Simulation summary

According to GGA-PBE, an atomically thin sheet of germanium monosulfide has an ionization potential of 5.12 eV.

At the GGA-PBE level, GeScSbTe4 (space group I-4m2) (+1.5% uniaxial strain along [001]) shows a mean transverse strain of -0.103 %.

According to HSEsol, CoF2 (space group P42/mnm) (remark: doubtful: the step to a band edge, which was taken from another method's bands, may not hold here) has a computed band gap of 4.75 eV.

At the GGA-PBE level, Al3In3N8Sc2 (space group Cmm2, #35) shows a transverse speed of sound in a polycrystal of 3.542 km/s and an elastic Debye temperature of 496.0 K.

According to HSE06, barium tetrafluorostannate (space group P4/nmm, #129) (-0.8% biaxial strain in the (001) plane) has a computed smallest direct gap of 4.593 eV.

According to LDA, Al2Cl8KRb (space group Cmmm, #65) has a mean electron effective mass of 0.45 electron masses.

According to HSE06@PBE, cadmium pyroarsenate (space group C2/m, #12) (on the lattice of Zn2As2O7) has a computed band gap of 3.76 eV.

At the r²SCAN level, rock-salt lithium hydride (+1.5% uniaxial strain along [110]) shows a computed band gap of 3.54 eV.

According to GGA-PBE, Cu4SiCO6 (space group C2) (at 8 GPa) has a volume of 12.7 Å³ per atom.

At the GGA-PBE level, hafnium nitride (space group P63/mmc, #194) (remark: doubtful) shows a mean Fermi velocity of 4.778 10⁵ m/s.

According to GGA-PBEsol, GeN8Si4Ti (space group F-43m, #216) has a static dielectric constant of 15.1.

At the GGA-PBEsol level, CoNi (space group P63/mmc, #194) shows a net magnetic moment of 1.15 μB per atom. Measurements on CoNi (alloy, Fm-3m) find a saturation moment per atom of 1.235 μB (magnetic induction).

According to LDA, P2PbSi (space group P3m1, #156) has a lowest optical phonon at the zone centre (negative if imaginary) of 59.50 cm⁻¹.

According to TPSS, Ca2O6PbSn (space group P4/mmm, #123) has a formation energy of -1.85 eV per atom.

According to MACE-MPA-0 (machine-learned potential), CoMo2Ru (space group P4/mmm, #123) has a shear modulus (Hill average) of 97.66 GPa, a Young's modulus (Hill average) of 259.6 GPa, an elastic constant C11 of 381.5 GPa, an elastic constant C12 of 147.7 GPa, an elastic constant C13 of 204.9 GPa and an elastic constant C33 of 412.5 GPa.

At the GGA-PBE level, S3Se3Sn2V (space group P3m1, #156) (remark: doubtful: it includes the strain energy of another functional's geometry) shows a formation energy of -0.39 eV per atom.

According to PET-OMat-S (machine-learned potential), HfCoSi (space group F-43m) (-2.25% biaxial strain in the (110) plane) has an energy relative to the unstrained cell of 11.76 meV/atom and a mean in-plane stress, positive in tension of -5.327 GPa.

According to SevenNet-0+D3(BJ) (machine-learned potential), AlGa3N4 (space group P3m1, #156) (remark: without LO-TO splitting) has a highest zone-center phonon frequency of 718 cm⁻¹.

According to LDA, L10 iron platinum has a volume of 13.1 Å³ per atom. When FePt (P4/mmm) is measured, the volume is 13.70 Å³/atom (diffraction).

According to HSEsol, zirconium titanate (space group I-4m2, #119) has a computed smallest direct gap of 4.038 eV. Experimentally, ZrTiO4 (alloy, Pbcn) has a band gap of 3.65 eV (diffuse reflectance at room temperature).

According to GGA-PBEsol, YAl3O6 (space group R3) (+2.4% uniaxial strain along [0001], other dimensions held) has a mean electron effective mass of 0.41 electron masses.

At the HSE06@PBE level, silicon carbide (space group P-6m2, #187) (+2.4% biaxial strain in the (0001) plane) shows a computed smallest direct gap of 2.409 eV. In the lab, unstrained SiC (3C, F-43m) shows a smallest direct gap of 6.0 eV (298 K).

According to GW (G₀W₀@PBE), B1 barium selenide has a computed band gap of 3.16 eV. In experiments on BaSe (Fm-3m), the band gap is 3.58 eV.

According to r²SCAN, GeSiS4 (space group I-4) has a computed smallest direct gap of 3.013 eV.

At the GGA-PBEsol level, Ge2Si6VW3 (space group Cm, #8) (-1% biaxial strain in the (100) plane) shows a computed band gap of 0.00 eV.

At the PBE+D3(BJ) level, LaYTe6 (space group Amm2) (+2.4% biaxial strain in the (001) plane) (remark: doubtful) shows a density of states within about 0.2 eV of the Fermi level of 0.315 states/eV per atom and an energy relative to the unstrained cell of 14.22 meV/atom.

At the rev-vdW-DF2 level, WMo3Te8 (space group Pmm2) (+1.6% biaxial strain in the (010) plane) shows a computed smallest direct gap of 0.864 eV.

At the GW (G₀W₀@PBE) level, GaN2Sc (space group R-3m, #166) shows a computed band gap of 2.58 eV.

At the PBE+D3(BJ) level, 3R-MoSSe (-2% uniaxial strain along [11-20]) (remark: without LO-TO splitting) shows a highest zone-center phonon frequency of 440 cm⁻¹. In experiments on MoSSe (Janus 2H-type monolayer, P3m1), the highest zone-centre phonon is 441 cm⁻¹ (monolayer, 298 K, Raman).

At the LDA level, PbTiO3 (space group P4mm) (+2.4% biaxial strain in the (001) plane) shows a volume of 12.2 Å³ per atom. In the lab, unstrained PbTiO3 (P4mm) shows a volume of 12.62 Å³/atom (298 K, diffraction).

At the PET-MAD-S 1.6 (machine-learned potential) level, HgMgSeTe (space group P3m1, #156) shows an elastic constant C44 of 9.28 GPa, a Poisson's ratio (Hill average) of 0.368, a longitudinal speed of sound in a polycrystal of 3.132 km/s, a transverse speed of sound in a polycrystal of 1.431 km/s and an elastic Debye temperature of 152.0 K.

According to MACE-MPA-0+D3(BJ) (machine-learned potential), zinc selenide (space group P63mc, #186) (on the lattice of ZnS) has an elastic constant C44 of 12.03 GPa, a Poisson's ratio (Hill average) of 0.444, a longitudinal speed of sound in a polycrystal of 4.777 km/s, a transverse speed of sound in a polycrystal of 1.511 km/s and an elastic Debye temperature of 190.2 K. Experimentally, unstrained ZnSe (F-43m) has a longitudinal speed of sound of 4.27 km/s (298 K), a transverse speed of sound of 2.46 km/s and a Debye temperature of 276 K. Experimentally, unstrained ZnSe (sphalerite, F-43m) has a Poisson's ratio of 0.28 (CVD material).